Calculated properties

A neutral Cd vacancy (site 1 of 2) in Cd3MgSe4 (space group R-3m) (32-atom cell) was studied in r2SCAN meta-GGA, where its D(E) averaged from about 0.4 eV below to about 0.4 eV above E$_{F}$ equals 0.479 states/eV per atom.
Within GGA-PBE, a S$_{\mathrm{N}}$ center (next to 6 Zr) in ZrTiVN$_{3}$ (space group P$\bar{3}$m1, #164) (dopant: S, 16.7%) is found to have an a-axis lattice constant of 3.105 Å, a c of 15.82 Å, an average distance from the dopant site to its 6 nearest neighbors of 2.655 Å and a change in average atomic volume of 8.500 %.
Within WC, spinel cadmium thiochromite (remark: doubtful: it includes the strain energy of another functional's geometry) is found to have a formation energy per atom of -0.77 eV per atom.
A 2D sheet of P-copper tungsten sulfide (1 layer thick) was studied in r2SCAN+D3(BJ), where its valence band maximum below the vacuum level equals 5.86 eV.
Within r2SCAN meta-GGA, a Hf$_{\mathrm{Bi}}$ center in tetragonal scheelite bismuth vanadium tetraoxide (substituted fraction x = 1/4) (remark: doubtful) is found to have a substitution energy E$_{sub}$ of -5.55 eV.
A Pd$_{\mathrm{Ni}}$ center (site 1 of 3) in PtNi$_{3}$ (space group R$\bar{3}$m, #166) (dopant: Pd, 16.7%) was studied in r2SCAN meta-GGA, where its D(E) averaged from about 0.4 eV below to about 0.4 eV above E$_{F}$ equals 0.916 states/eV per atom, its spin polarization P close to the Fermi level equals -64.21 %, its net spin magnetisation per cell equals 4.992 Bohr magnetons and its maximum spin magnetic moment on a single atom equals 1.047 Bohr magnetons.
Within GGA-PBEsol, MgZn$_{2}$O$_{3}$ (001) (space group Immm, #71) (9.0 Å slab) is found to have a surface energy of 1.75 J/m².
Within GGA-PBE, Hf$_{8}$C$_{5}$ (space group R$\bar{3}$m, #166) is found to have a formation energy per atom of -0.82 eV per atom.
A 2D sheet of ordered W$_{0.5}$Mo$_{0.5}$Se$_{2}$ (space group Pmmn, #59) (N = 2 layers) was studied in PBE+D3(BJ), where its electron affinity (EA) equals 3.84 eV.
Within HSE06@PBE, the (100) surface of MgSiO3 (space group C2/m) (20.7 Å film) is found to have an electron affinity (EA) of 2.82 eV.
Zr$_{2}$PbSi (space group Pmn2$_{1}$, #31) was studied in MACE-MPA-0 (machine-learned potential) (remark: without LO-TO splitting), where its ω$_{max}$(Γ) equals 318 1/cm.
A 2D sheet of Si$_{2}$Ge$_{2}$H (Br substituted for the outermost H atoms) was studied in GLLB-SC, where its computed VBM–CBM gap equals 0.85 eV.
Within HSE06 hybrid DFT, InSc2AlO6 (space group Cm) is found to have a computed VBM–CBM gap of 4.80 eV.
chalcopyrite CGSe was studied in GGA-PBEsol, where its a-axis lattice constant equals 5.575 Å, its c equals 11.08 Å, its theoretical density equals 5.617 g/cc, its mean nearest-neighbor separation equals 2.397 Å and its smallest interatomic separation equals 2.385 Å. In the lab, it shows a = 5.619, c = 11.026 Å (293 K, X-ray diffraction) and a density of 5.56 g/cm³ (chalcopyrite).
Li$_{2}$MnTa$_{3}$O$_{8}$ (space group R3m, #160) was studied in GGA-PBEsol, where its a-axis lattice constant equals 5.944 Å, its c equals 15.52 Å, its theoretical density equals 7.760 g/cc, its mean nearest-neighbor separation equals 1.997 Å and its average distance between Li and its 4 nearest neighbours equals 2.067 Å.
Within MACE-MPA-0 (machine-learned potential), a neutral V$_{\mathrm{Al}}$ center in ordered AlAs$_{0.75}$P$_{0.25}$ (space group P$\bar{4}$3m, #215) (32-atom simulation cell, with respect to the elemental phases) is found to have an E$_{form}$ of 3.50 eV.
Within HSE06@PBE, WZ indium monophosphide (11$\bar{2}$0) (8.3 Å slab) is found to have a computed VBM–CBM gap of 2.11 eV. In experiments on InP (P63mc), the band gap is 1.42 eV (nanostructure, 300 K, photoluminescence).
Within PET-OMat-S (machine-learned potential), HfWN$_{2}$ (space group P$\bar{6}$m2, #187) is found to have a minimum optical phonon frequency ω$_{min}$ at the Γ point (imaginary modes negative) of 125.7 1/cm.
The (100) surface of carborundum (SiC) (space group C2/m, #12) (5.0 Å slab) was studied in PET-OMat-S (machine-learned potential), where its surface energy equals 1.83 J/m². As measured, SiC (phase not stated) has a mean surface energy of 2.8 J/m² (ceramic).
A Ti$_{\mathrm{Sb}}$ center in a sheet of Bi$_{4}$Sb$_{2}$Te$_{9}$ (substituted fraction x = 1/4) was studied in DFT-LDA (remark: doubtful: the moment doesn't fit the electron count, so bands are partly filled on this k-mesh), where its computed largest gap near E$_{F}$ equals 0.620 eV and its computed occupied-unoccupied gap equals 0.000 eV.
Ga$_{6}$P$_{5}$As (space group C2, #5) was studied in GGA-PBEsol (remark: doubtful: it includes the strain energy of another functional's geometry), where its formation energy per atom equals -0.37 eV per atom.
Within GGA-PBE, beta-elemental tin (100) (space group I4$_{1}$/amd, #141) (14.8 Å slab) is found to have a D(E) averaged from about 0.2 eV below to about 0.2 eV above E$_{F}$ of 0.578 states/eV per atom.
SnPbSSe (space group P3m1, #156) was studied in HSE03 (remark: doubtful: the gap is so narrow that the bands may be crossed or inverted), where its computed E$_{g}$^dir equals 0.862 eV.
A 2D sheet of vanadium(IV) sulfide (VS$_{2}$) (space group P$\bar{3}$m1, #164) (N = 2 layers) was studied in DFT-LDA, where its E$_{vac}$ − E$_{F}$ equals 5.76 eV.